## RbAsP2O7 [P-1]
HSE06, on the structure from r2SCAN, of the electrons alone, at long wavelengths results
HSE06 birefringence: 0.156
n_HSE06: 1.563

## CaO2 [C2/c]
HSE06, on the structure from r2SCAN, of the electrons alone, at long wavelengths results
HSE06 birefringence: 0.168
n_HSE06: 1.725
lab value: CaO2 (tetragonal, I4/mmm): refractive index = 1.895 (at 589 nm)

## GeSe [Cmc21]
HSE06, on the structure from r2SCAN+D4, of the electrons alone, at long wavelengths results
HSE06 birefringence: 0.417
n_HSE06: 3.391
lab value: GeSe (Pnma): refractive index = 4.25 (at 589 nm)

## AuIr9Zr6Hf4Ge2Sb8 [Cm]
HSE06, on the structure from r2SCAN+rVV10, of the electrons alone, at long wavelengths results
HSE06 birefringence: 0.007
n_HSE06: 3.740

## SnS2 [R-3m]
HSE06, on the structure from r2SCAN+rVV10, of the electrons alone, at long wavelengths results
HSE06 birefringence: 0.491
n_HSE06: 2.536
lab value: SnS2 (CdI2 type, P-3m1): size of the birefringence = 0.69 (single crystal, at 690 nm); SnS2 (P-3m1): refractive index = 2.85 (at 589 nm, middle principal value)

## SnIn3Pt3PdTi4Li3 [Cm]
HSE06, on the structure from r2SCAN+rVV10, of the electrons alone, at long wavelengths results
HSE06 birefringence: 0.020
n_HSE06: 4.371

## Gd2Po2O7 [Fd-3m]
HSE06, on the structure from r2SCAN, of the electrons alone, at long wavelengths results
HSE06 birefringence: 0.000
n_HSE06: 2.334

## GaScSr2O5 [Ima2]
HSE06, on the structure from r2SCAN, of the electrons alone, at long wavelengths results
HSE06 birefringence: 0.028
n_HSE06: 1.859

## InSr2LiB4O10 [P21/c]
HSE06, on the structure from r2SCAN, of the electrons alone, at long wavelengths results
HSE06 birefringence: 0.093
n_HSE06: 1.686

## GaN [P63mc]
HSE06, on the structure from r2SCAN, of the electrons alone, at long wavelengths results
HSE06 birefringence: 0.250
n_HSE06: 2.025
lab value: GaN (wurtzite, P63mc): refractive index = 2.3 (300 K)

## HfGe4S6 [P-1]
HSE06, on the structure from r2SCAN+rVV10, of the electrons alone, at long wavelengths results
HSE06 birefringence: 0.434
n_HSE06: 2.965

## BaSn3S4 [R3]
HSE06, on the structure from r2SCAN+rVV10, of the electrons alone, at long wavelengths results
HSE06 birefringence: 0.102
n_HSE06: 2.701

## GeTe [Cmc21]
HSE06, on the structure from r2SCAN+D4, of the electrons alone, at long wavelengths results
HSE06 birefringence: 1.583
n_HSE06: 5.394
lab value: GeTe (R3m): refractive index = 6 (polycrystal, 298 K, zero-frequency limit, electronic part only)

## wurtzite GeSi [P63mc]
HSE06, on the structure from r2SCAN+rVV10, of the electrons alone, at long wavelengths results
HSE06 birefringence: 0.135
n_HSE06: 3.462

## CdI2-type HfS2
HSE06, on the structure from r2SCAN+rVV10, of the electrons alone, at long wavelengths results
HSE06 birefringence: 0.695
n_HSE06: 2.621
lab value: refractive index = 2.49

## CdI2-type SiS2
HSE06, on the structure from r2SCAN+rVV10, of the electrons alone, at long wavelengths results
HSE06 birefringence: 0.582
n_HSE06: 2.455

## PoO2 [Pbca]
HSE06, on the structure from r2SCAN, of the electrons alone, at long wavelengths results
HSE06 birefringence: 0.170
n_HSE06: 2.425

## Fe2BiGdO6 [P21/m]
HSE06, on the structure from r2SCAN, of the electrons alone, at long wavelengths results
HSE06 birefringence: 0.047
n_HSE06: 2.440

## Sn3GeO4 [R3]
HSE06, on the structure from r2SCAN+rVV10, of the electrons alone, at long wavelengths results
HSE06 birefringence: 0.139
n_HSE06: 2.576

## BaSn7S8 [R3]
HSE06, on the structure from r2SCAN+rVV10, of the electrons alone, at long wavelengths results
HSE06 birefringence: 0.079
n_HSE06: 2.940

## Ta3Li5O10 [P-1]
HSE06, on the structure from r2SCAN, of the electrons alone, at long wavelengths results
HSE06 birefringence: 0.258
n_HSE06: 1.874

## Ti4La2O11 [P63]
HSE06, on the structure from r2SCAN, of the electrons alone, at long wavelengths results
HSE06 birefringence: 0.080
n_HSE06: 2.290

## RuPS [P21/c]
HSE06, on the structure from r2SCAN+rVV10, of the electrons alone, at long wavelengths results
HSE06 birefringence: 0.236
n_HSE06: 3.563

## beta-TeO2 [Pbca]
HSE06, on the structure from r2SCAN, of the electrons alone, at long wavelengths results
HSE06 birefringence: 0.336
n_HSE06: 2.074
lab value: size of the birefringence = 0.35 (tellurite, single crystal, at 671 nm), refractive index = 2.18 (tellurite, orthorhombic, at 671 nm)

## Sn7Ti6O26 [C2/c]
HSE06, on the structure from r2SCAN, of the electrons alone, at long wavelengths results
HSE06 birefringence: 0.018
n_HSE06: 2.148

## KAsP2O7 [P21/c]
HSE06, on the structure from r2SCAN, of the electrons alone, at long wavelengths results
HSE06 birefringence: 0.182
n_HSE06: 1.546

## 2H-MoSe2 [P63/mmc]
HSE06, on the structure from r2SCAN+rVV10, of the electrons alone, at long wavelengths results
HSE06 birefringence: 1.463
n_HSE06: 3.529
lab value: size of the birefringence = 1.44 (layered, uniaxial, at 1550 nm, optically negative, spectroscopic ellipsometry), refractive index = 4.93 (2H, at 590 nm, Kramers-Kronig reflectivity)

## CaTiO3 [R-3]
HSE06, on the structure from r2SCAN, of the electrons alone, at long wavelengths results
HSE06 birefringence: 0.198
n_HSE06: 2.015
lab value: CaTiO3 (perovskite, Pnma): size of the birefringence = 0.017 (at 589 nm); CaTiO3 (perovskite, orthorhombic, Pnma): refractive index = 2.3 (single crystal, at 589 nm, mean of the principal indices)

## LiSiC2 [I-4m2]
HSE06, on the structure from r2SCAN, of the electrons alone, at long wavelengths results
HSE06 birefringence: 0.039
n_HSE06: 1.966

## TiO4Se [P21/c]
HSE06, on the structure from r2SCAN+rVV10, of the electrons alone, at long wavelengths results
HSE06 birefringence: 0.115
n_HSE06: 1.963

## SiC3 [C2/m]
HSE06, on the structure from r2SCAN, of the electrons alone, at long wavelengths results
HSE06 birefringence: 0.462
n_HSE06: 2.059

## RuTiTe [F-43m]
HSE06, on the structure from r2SCAN+rVV10, of the electrons alone, at long wavelengths results
HSE06 birefringence: 0.000
n_HSE06: 3.927